DFT results

MEAM (force field) predicts that Fe2 Mn1 Ni9 in P-3m1, No. 164 (+3% axial strain in the [11-20] direction) has a volume of 11.4 Å³ per atom. MACE-MPA-0 (machine-learned potential) predicts that Pd4Bi3Sb in P-6m2 has a volume of 22.7 Å³ per atom. vdW-DF-C09 gives In1 Sb1 Te3 in R3m, No. 160 a volume of 31.1 Å³ per atom. As measured, unstrained Ge (Fd-3m) has a volume of 22.63 Å³/atom (298 K, diffraction). GFN1-xTB (tight binding) predicts that R8 Ge in R-3 (+1.6% biaxial strain in the (0001) plane) has a volume of 22.9 Å³ per atom. PBEsol predicts that Ta5NbC6 in C2/m (+0.8% uniaxial strain along [100]) has a volume of 11.0 Å³ per atom. rev-vdW-DF2 gives Br2 Hf1 Mn1 O2 in Pmm2, No. 25 a volume of 20.3 Å³ per atom. PET-MAD-S 1.6+D3(BJ) (machine-learned potential) predicts that Ge3 Si2 Sn7 in P3m1, No. 156 (-0.8% axial strain in the [1-100] direction) has a volume of 29.1 Å³ per atom. PBEsol predicts that Pb3 S5 Se1 Zn3 in P3m1, No. 156 has a volume of 25.7 Å³ per atom. PBE gives Al1 In2 N4 Sc1 in P4mm, No. 99 a volume of 11.7 Å³ per atom. PET-OMat-S (machine-learned potential) gives Ir11Ni in P-6m2 a volume of 14.3 Å³ per atom. As measured, unstrained Lu (P63/mmc) has a volume of 29.69 Å³/atom (diffraction). PET-OMAD-S (machine-learned potential) predicts that hcp Lu (-0.75% axial strain in the [0001] direction) has a volume of 26.9 Å³ per atom. SevenNet-l3i5 (machine-learned potential) gives Li5 O8 V4 in F-43m, No. 216 (remark: not the ground state) a volume of 9.3 Å³ per atom. PET-OMAD-S (machine-learned potential) predicts that N2 Sn1 Ti4 Zn1 in P-6m2, No. 187 (under biaxial strain of -1% in the (0001) plane) has a volume of 13.1 Å³ per atom. MACE-MPA-0 (machine-learned potential) predicts that S4 Se3 Zn7 in R3m, No. 160 (under biaxial strain of -2.4% in the (0001) plane) has a volume of 21.0 Å³ per atom. LDA gives Bi1 K1 Mg1 in P4/nmm, No. 129 a volume of 31.5 Å³ per atom. When unstrained Na2 O1 Sb2 Ti2 (I4/mmm) is measured, the volume is 20.40 Å³/atom (diffraction). MACE-MPA-0 (machine-learned potential) gives Na2 O1 Sb2 Ti2 in I4/mmm, No. 139 (under biaxial strain of +2.4% in the (110) plane) a volume of 21.2 Å³ per atom. Measurements on HfN (Fm-3m) find a volume of 11.53 Å³/atom (diffraction). optB88-vdW gives rock-salt HfN a volume of 11.6 Å³ per atom. Stillinger-Weber (force field) gives Hg5 S3 Se2 in R3m, No. 160 (under biaxial strain of -1% in the (0001) plane) a volume of 26.0 Å³ per atom. In experiments on Lu2 Zn17 (R-3m), the volume is 15.85 Å³/atom (diffraction). r²SCAN predicts that Lu2 Zn17 in R-3m, No. 166 has a volume of 15.1 Å³ per atom. GFN1-xTB (tight binding) predicts that Si7 Sn1 in P-43m, No. 215 has a volume of 23.0 Å³ per atom. PBEsol predicts that TiSi2O6 in C2 (+1% biaxial strain in the (100) plane) has a volume of 15.0 Å³ per atom. revTPSS gives LaZn3Si2 in P6/mmm a volume of 17.4 Å³ per atom. SevenNet-0 (machine-learned potential) gives Cr2FeCoO6 in R3 (+0.5% biaxial strain in the (11-20) plane) a volume of 10.4 Å³ per atom. r²SCAN+D3(BJ) gives As1 B4 N3 in P-6m2, No. 187 a volume of 11.4 Å³ per atom. SevenNet-0 (machine-learned potential) gives LuFe2Pb2 in I4/mmm (remark: doubtful: it relaxed to a cell whose proportions differ from the given one's by over 8%) a volume of 21.2 Å³ per atom. Measurements on Sb (Pm-3m) at ambient pressure find a volume of 31.55 Å³/atom (diffraction). PBEsol gives simple cubic Sb (at 1.5 gigapascals) a volume of 28.2 Å³ per atom. PET-OMat-S (machine-learned potential) gives Nb1 O5 Ta1 in P21/m, No. 11 a volume of 14.4 Å³ per atom. r²SCAN gives TaGeSi in Fdd2 a volume of 15.4 Å³ per atom. PET-OMat-S (machine-learned potential) predicts that Hf1 Ni4 Si4 Zr1 in Cmmm, No. 65 has a volume of 13.6 Å³ per atom. In the lab, Sb2O5 (C2/c) shows a volume of 11.37 Å³/atom (diffraction). PBEsol gives Sb2O5 in P21/c a volume of 11.5 Å³ per atom. PET-OMAD-S (machine-learned potential) predicts that Al3 B5 C1 in Amm2, No. 38 (under biaxial strain of -3% in the (001) plane) has a volume of 8.0 Å³ per atom. r²SCAN gives SnSi4Ge5 in I-4 a volume of 22.5 Å³ per atom.